Simulation summary

Compound, Space group, System, experimental value, Functional, Remark, Result
Ca2CdBi2, Cmc21, -, -, HSE12s, -, mean atomic volume 32 Å3/atom
Cs2KRbCa4Sb4, I4mm, "-1.5% uniaxial strain along [100], other dimensions held", -, DFT-PBEsol, -, static relative permittivity 12
lithium sodium mercury fluoride (LiNaHgF6), No. 149, -, -, SevenNet-0 (machine-learned potential), doubtful: it relaxed to a cell whose proportions differ from the given one's by over 8%, compression modulus 33 GPa
ZrSi2, Cmcm, -, -, r2SCAN+SOC, -, electronic density of states near the Fermi level (within about 0.2 eV) 0.234 states/eV per atom
Ru-Rh-Al compound RuRh3Al4, No. 123, -, -, DFT-PBEsol, -, compression modulus 214 GPa
CdAlSbTe, No. 160, lattice fixed to that of ZnAlSbTe, -, DFT-HSE06, -, "calculated direct gap Eg,dir 2.287 eV"
scandium indium oxide (ScInO3), No. 62, -, -, DFT-PBEsol, -, transverse wave speed cT in a polycrystalline solid 2.966 km/s; θD from the mean sound velocity 435.2 K
27R-SiC, R3m, -, "SiC (3-layer polytype, F-43m): highest zone-centre phonon 795 cm⁻¹ (Raman)", DFT-r2SCAN, without LO-TO splitting, highest-frequency Γ mode without LO–TO splitting 963 cm⁻¹
Pb-Sn compound PbSn, No. 166, "uniaxially strained by -3% along [1-100], zero transverse strain", -, DFT-r2SCAN, -, lowest q = 0 optical phonon frequency ν_opt (minus sign if imaginary) 19.71 cm⁻¹
Cd5S2Se3, No. 166, -, -, r2SCAN+SOC, doubtful: the gap is so narrow that the bands may be crossed or inverted, calculated band gap Eg 0.0 eV
PtAuIn2, P-3m1, -, -, OFR2, -, ΔHf -0.4 eV atom⁻¹
Mg2Ge2PBi2As, No. 5, -, -, MACE-MPA-0+D3(BJ) (machine-learned potential), doubtful: it relaxed to a cell whose proportions differ from the given one's by over 8%, θD from the mean sound velocity 126.2 K